Nb2CH (space group P3m1) | r²SCAN | B_0: 220 GPa
Co2 Ga1 Sb1 V2 (space group #122) | r2SCAN+rVV10 | B_0: 177 GPa
C1 O1 Ti2 (space group #166) | r²SCAN | B_0: 239 GPa
Br6 Ge1 K2 (space group #225) | r2SCAN+rVV10 | B_0: 19 GPa
Au4 Ca2 Cd1 Sn1 (space group #38) | r²SCAN | B_0: 72 GPa
Fe1 P2 W6 (space group #115) | r²SCAN | B_0: 273 GPa
Cl1 F4 Na1 (space group #12) | r²SCAN | B_0: 29 GPa
B4 Mo2 Sc1 (space group #71) | r²SCAN | B_0: 273 GPa
cubic CaMn7O12 | r2SCAN+U | B_0: 200 GPa [measured: CaMn7O12 (rhombohedral quadruple perovskite, R-3): bulk modulus 190 GPa (single crystal, 300 K, high-pressure single-crystal XRD)]
Ru9 V2 W1 (space group #160) | r²SCAN | B_0: 301 GPa
B4 C4 La1 Y1 (space group #83) | r²SCAN | B_0: 175 GPa
MoCoNi3B5 (space group Amm2), no spin | r²SCAN | B_0: 281 GPa
Gd1 Mg1 Pt2 (space group #194) | GGA-PBE | B_0: 107 GPa
Ge1 Ir3 Rh1 Si3 (space group #6), no spin | r²SCAN | B_0: 212 GPa
Pt1 Si1 Ti1 (space group #62) | GGA-PBE | B_0: 190 GPa
Ag1 S2 Tl1 (space group #33) | r2SCAN+rVV10 | B_0: 57 GPa
Al2 Be1 Ge1 O6 (space group #4) | r²SCAN | B_0: 235 GPa
niobium oxide diiodide (space group #5) | r2SCAN+rVV10 | B_0: 30 GPa
Al6 Nb1 Ti2 Zn1 (space group #65), no spin | r²SCAN | B_0: 124 GPa
neodymium tetraboride (space group #127) | GGA-PBE | B_0: 175 GPa
CsCl-type NdHg | r²SCAN | B_0: 62 GPa
cubic cesium germanium bromide (space group #221) | r2SCAN+rVV10 | B_0: 28 GPa
Ag1 Br2 Rb1 (space group #63) | r2SCAN+rVV10 | B_0: 23 GPa
corundum-type chromia | r2SCAN+U | B_0: 233 GPa [measured: bulk modulus 234 GPa (eskolaite, single crystal, 298 K, adiabatic)]
La2 Lu2 Ni3 O9 (space group #12) | r²SCAN | B_0: 150 GPa
F3 Li3 Mo1 O3 (space group #146) | r²SCAN | B_0: 66 GPa
Zr6CoIn2 (space group P-62m) | r²SCAN | B_0: 105 GPa
Co2TeSe3 (space group Pc) | r²SCAN | B_0: 92 GPa
NaZn4As3 (space group R3m) | r²SCAN | B_0: 50 GPa
B4 Ho2 Os1 Re1 (space group #31) | GGA-PBE | B_0: 209 GPa
B3 C1 Li1 (space group #127) | r²SCAN | B_0: 165 GPa
Al2 Ni1 Tm1 (space group #63) | GGA-PBE | B_0: 97 GPa